compound, symmetry, method, mean atomic volume [Å³/atom], measured
titanium technetium silicide Ti₂TcSi, Fm3̄m, r2SCAN meta-GGA, 14, -
SrRh₃Pt₂ intermetallic, P6/mmm, r2SCAN meta-GGA, 18, -
potassium nickel cobalt chloride K₂NiCoCl₆, P3̄m1, r2SCAN+U+rVV10, 24, -
SrLuCuTe3, Cmcm, r2SCAN+rVV10, 29, -
lanthanum gallium germanide LaGaGe, P3̄m1, r2SCAN meta-GGA, 24, -
Fe4O5, Cmcm, PBE+U, 10, volume = 9.94 Å³/atom (diffraction)
potassium mercury arsenide KHgAs, P6₃/mmc, HSE06 hybrid DFT, 31, volume = 29.24 Å³/atom (diffraction)
nickel copper boride Ni₄CuB₄, Immm, DFT (PBE), 9, -
AgSbS2, P-1, r2SCAN+rVV10, 23, AgSbS2 (C2/c): volume = 23.17 Å³/atom (diffraction)
Th₂Fe₂Co₁₅ intermetallic, R3̄m, r2SCAN meta-GGA, 13, -
B2 iron monosilicide, -, r2SCAN+rVV10, 10, -
SrPtAl₂ intermetallic, Cmcm, DFT (PBE), 23, -
Ac₂Ni₂Sn intermetallic, Immm, r2SCAN meta-GGA, 24, -
cesium uranium oxide CsU₂O₆, Imma, r2SCAN+U, 20, CsU2O6 (R-3): volume = 18.29 Å³/atom (diffraction)
KCu2Cl3, Cmcm, r2SCAN meta-GGA, 24, -
FeV2O4, Fd-3m, DFT (PBE), 11, volume = 10.79 Å³/atom (diffraction)
Sc₂BPS₆, R3, r2SCAN+rVV10, 20, -
K3SbSe4, I-43m, DFT (PBE), 34, K3SbSe4 (R3c): volume = 31.74 Å³/atom (diffraction)
La₂Pd₆Cu₃Al₈ intermetallic, R3̄m, DFT (PBE), 17, -
KMn2P2, I4/mmm, r2SCAN meta-GGA, 21, -
CoFeO₂(OH)₂, Pm, r2SCAN+rVV10, 8, -
cesium nickel fluoride Cs₂NiF₄, I4/mmm, r2SCAN meta-GGA, 18, -
RuSe2O6, Imm2, r2SCAN+rVV10, 13, -
BaSrI4, P21/m, r2SCAN+rVV10, 40, -
calcium cobalt oxide Ca₄CoO₅, I4/m, r2SCAN+U+rVV10, 13, -
lutetium copper scandium sulfide LuCu₂ScS₄, Pm, HSEsol, 18, -
cerium tungsten oxide Ce₂W₉O₂₇, P2/m, r2SCAN meta-GGA, 14, -
Fe₂O₃(OH), P1̄, r2SCAN+rVV10, 9, -
europium(II) metaborate (EuB₂O₄), Pbcn, r2SCAN meta-GGA, 12, volume = 12.34 Å³/atom (diffraction)
Ti4C3N, Pm-3m, r2SCAN meta-GGA, 10, -
sodium manganese oxide NaMn₃O₆, C2/m, r2SCAN+U, 12, -
barium hafnium tin oxide Ba₂HfSnO₆, P4/mmm, r2SCAN meta-GGA, 14, -